Experimentally, PuSb (Fm-3m) has a net moment of 0.335 μB/atom (by magnetisation measurements). Calculations on tetragonal plutonium antimonide (PuSb) [P4/mmm] with PBEsol yield a total magnetic moment per atom of 2.90 μB/atom.

With HSE12s, we obtain for trigonal Ir3Si2 [P-3m1] (+2% biaxial strain in the (0001) plane, other dimensions held) a theoretical energy band gap of 0.00 eV.

Calculations on TaMnPd2 [I4/mmm] with PET-OMat-S (machine-learned potential) (remark: not the ground state) yield an elastic constant C44 of 111.3 GPa, a Poisson's ratio (Voigt–Reuss–Hill average) of 0.246, a polycrystalline P-wave velocity of 4.447 km/s, a v_t (polycrystal) of 2.582 km/s and an elastic Debye temperature θ_D of 345.1 K.

With PBEsol, we obtain for orthorhombic Cr2Ru3Rh3Cd4 [Pmmm] a spin polarization around the Fermi energy of -3.40 % and a largest on-site spin moment of 0.740 Bohr magnetons.

Calculations on Sr2RhZn [R3m] with SevenNet-l3i5 (machine-learned potential) yield a mean atomic volume of 34.1 Å³/atom.

Calculations on Sc3CuPd [P2/m] with optB88-vdW (remark: doubtful: it includes the strain energy of another functional's geometry) yield a heat of formation of -0.41 eV per atom.

Calculations on monoclinic NbWRu2Ni4Si10 [C2] with MACE-MPA-0 (machine-learned potential) yield a mean atomic volume of 14.5 Å³/atom.

With rev-vdW-DF2, we obtain for Sr2NiO2Br2 [I4/mmm] (no spin) a mean atomic volume of 19.6 Å³/atom.